the nickel cobalt silicide NiCoSi2 in #123 was studied in r²SCAN (remark: doubtful: it includes the strain energy of another functional's geometry), where its energy of formation equals -0.28 eV per atom.
Within GGA-PBE, ordered Sn1.5Ge1.5N4 in #5 (+1% uniaxial strain along [100]) is found to have a volume of 13.4 Å³ per atom.
Within PBE+D3(BJ), the vanadium tin sulfide VSnS4 in #156 is found to have an energy of formation of -0.67 eV per atom.
NaOH in Pbcm was studied in GGA-PBEsol, where its energy relative to the Cmcm structure equals -2.66 meV/atom.
Within PBE+D3, thortveitite-type In2Ge2O7 (at 12 GPa) is found to have a hole mass (harmonic mean over directions) of 1.721 m_e.
Within SevenNet-l3i5 (machine-learned potential), the zirconium hafnium nitride Zr2HfN3 in #71 (remark: without LO-TO splitting) is found to have a top optical phonon of 477 cm⁻¹.
the calcium zinc germanide CaZn2Ge2 in #129 was studied in AM05, where its volume equals 18.9 Å³ per atom. As measured, CaZn2Ge2 (I4/mmm) has a volume of 19.23 Å³/atom (diffraction).
the indium aluminum gallium sulfide In6AlGaS8 in #38 (+2.4% biaxial strain in the (010) plane, other dimensions held) was studied in r²SCAN, where its energy relative to the unstrained cell equals 5.919 meV/atom and its mean in-plane stress, positive in tension equals 1.518 GPa.
Within GGA-PBE, the magnesium silver phosphide MgAgP in #189 is found to have a lattice constant a of 6.842 Å, a lattice constant c of 3.943 Å, a density of 5.085 g/cm³ and a mean distance to the nearest neighbour of 2.637 Å.
Pb2V2Te5 in P-3m1 was studied in DFT-LDA, where its density of states within about 0.2 eV of the Fermi level equals 0.871 states/eV per atom, its spin polarisation near the Fermi level equals 92.20 % and its largest spin moment on one atom equals 2.053 μB.
Within GGA-PBEsol, NaPF6 in #148 is found to have an energy of formation of -2.78 eV per atom.
Within SCAN, the Y-Sc compound YSc in #187 (-1.2% biaxial strain in the (0001) plane) is found to have a volume of 28.4 Å³ per atom.
the Co-Ni-Pt compound Co2NiPt3 in #164 was studied in EAM (force field), where its shear modulus (Hill average) equals 40.24 GPa, its Young's modulus (Hill average) equals 113.9 GPa, its elastic constant C11 equals 323.3 GPa, its elastic constant C12 equals 190.4 GPa, its elastic constant C13 equals 161.2 GPa and its elastic constant C33 equals 354.6 GPa.
Within PET-OMAD-S (machine-learned potential), ordered MgS0.5Te0.5 in #156 (+2.4% biaxial strain in the (11-20) plane) is found to have a lowest optical phonon at the zone centre (negative if imaginary) of 54.56 cm⁻¹.
Within MACE-MPA-0 (machine-learned potential), BiAsO4 in #65 is found to have a volume of 13.3 Å³ per atom. Experiment gives BiAsO4 (P21/c) a volume of 13.35 Å³/atom (diffraction).
ordered In0.5Al0.5P in #156 was studied in DFT-LDA, where its hole mass (harmonic mean over directions) equals 0.254 m_e.
the rubidium manganese hafnium fluoride Rb2Mn3HfF12 in #166 was studied in PBE+U, where its lattice constant a equals 7.677 Å and its lattice constant c equals 20.00 Å.
Within PET-OMat-S (machine-learned potential), the Mn-Fe-Co compound MnFeCo2 in #35 is found to have a lowest optical phonon at the zone centre (negative if imaginary) of 27.91 cm⁻¹.
ZrSi3O8 in #42 was studied in HSE06@PBE, where its computed smallest direct gap equals 6.538 eV.
1T-HfS2 in #164 was studied in DFT-LDA, where its computed band gap equals 0.69 eV. Experimentally, HfS2 (P-3m1) has a band gap of 1.96 eV (n-type).
IrCo4Si10 in I4/mmm was studied in MACE-MPA-0 (machine-learned potential), where its volume equals 13.5 Å³ per atom.
Within r2SCAN+rVV10, Al3B5As8 in Pm (at 6 GPa) is found to have a density of states within about 0.4 eV of the Fermi level of 0.166 states/eV per atom.
Within GGA-PBE, spinel ZnCr2Se4 is found to have a volume of 21.2 Å³ per atom.
Within GGA-PBEsol, HfZrTi2Si8 in C222 (+3.6% shear strain between [100] and [001]) is found to have a computed band gap of 0.00 eV.
the zirconium titanium platinum silicide Zr2TiPtSi4 in #6 (+2% biaxial strain in the (001) plane) was studied in r²SCAN, where its lattice constant a equals 5.118 Å, its lattice constant b equals 3.811 Å, its lattice constant c equals 7.030 Å, its density equals 6.554 g/cm³, its mean distance to the nearest neighbour equals 2.525 Å and its shortest distance from Pt to its first shell of neighbours equals 2.407 Å.
Pb2SnS4 in Ama2 was studied in PET-MAD-S 1.6 (machine-learned potential), where its bulk modulus equals 30 GPa.
Within GGA-PBEsol, the cesium strontium bromide CsSrBr3 in #8 is found to have a mean electron mass of 0.36 electron masses.
S in P3221 (-0.75% biaxial strain in the (0001) plane) was studied in PET-OMAD-S+D3(BJ) (machine-learned potential), where its energy relative to the unstrained cell equals 0.304 meV/atom and its mean in-plane stress, positive in tension equals -0.289 GPa.
Within r2SCAN+D4, InB3N4 in #215 is found to have a Poisson's ratio (Hill average) of 0.275, a Vickers hardness (empirical estimate) of 22.65 GPa, a longitudinal speed of sound in a polycrystal of 9.582 km/s, a transverse speed of sound in a polycrystal of 5.339 km/s and an elastic Debye temperature of 884.2 K.
SnSi5C6 in P3m1 was studied in GGA-PBEsol, where its computed smallest direct gap equals 2.293 eV.
Within GW (G₀W₀@PBE), CaTiO3 in P4mm is found to have a computed band gap of 4.05 eV. When CaTiO3 (perovskite) is measured, the band gap is 3.5 eV (approximate value).
Within PET-OMAD-S (machine-learned potential), SnGeBi2Te5 in #1 (P1 order with 56% unlike pairs) is found to have a shear modulus (Hill average) of 17.51 GPa, a Young's modulus (Hill average) of 44.20 GPa, a highest zone-centre vibration of the computed cell of 152.3 cm⁻¹ and an energy relative to the Cm order of -0.204 meV/atom.